Q: What does DFT (r2SCAN) give for Ag1 Co1 F6 Na2 (P2₁/c)?
A: The net magnetization is 0.00 μB/atom.

Q: What does DFT (r2SCAN) give for Al4 Mn1 Re1 (P6₄22)?
A: The cell volume per atom is 14.2 A^3/atom.

Q: What does hybrid DFT (HSE06) give for As1 Lu1 O3 (P2₁/m)?
A: The cell volume per atom is 12.3 A^3/atom.

Q: What does DFT (r2SCAN) give for Na2ZnCo2O5 (P-3) (remark: the magnetic order is undecided)?
A: The maximum local magnetic moment is 0.08 Bohr magnetons, the magnetic polarization J is 0.01 T and the magnitude of the spin polarization at the Fermi level is 86 %.

In the lab, Cl4 Cu1 Ga1 (P-42c) shows a volume of 24.90 Å³/atom (288 K, diffraction).
Q: What does DFT (r2SCAN) give for Cl4 Cu1 Ga1 (P-42c)?
A: The cell volume per atom is 25.0 A^3/atom.

Q: What does G0W0 with the Bethe-Salpeter equation (from r²SCAN) give for B1 Ba3 O3 P1 (R3m) (remark: estimated for the indirect exciton, with the direct one at 2.19 eV)?
A: The computed G0W0+BSE optical gap is 2.01 eV.

Q: What does r²SCAN+rVV10 give for As3 Be3 Li1 Na2 (P3m1)?
A: The computed band-gap energy is 1.40 eV.

Q: What does r²SCAN+rVV10 give for RbCu2F5 (C2/c)?
A: The maximum altermagnetic splitting ΔE_max is 0.22 eV, the average altermagnetic spin splitting is 0.051 eV and the stabilization energy of the best altermagnetic state over the best non-altermagnetic state is 4.8 meV per magnetic atom.